Zr5Te4 (I4/m) by DFT-r2SCAN → cell volume per atom 25.4 A^3/atom [measured: volume = 24.74 Å³/atom (293 K, diffraction)]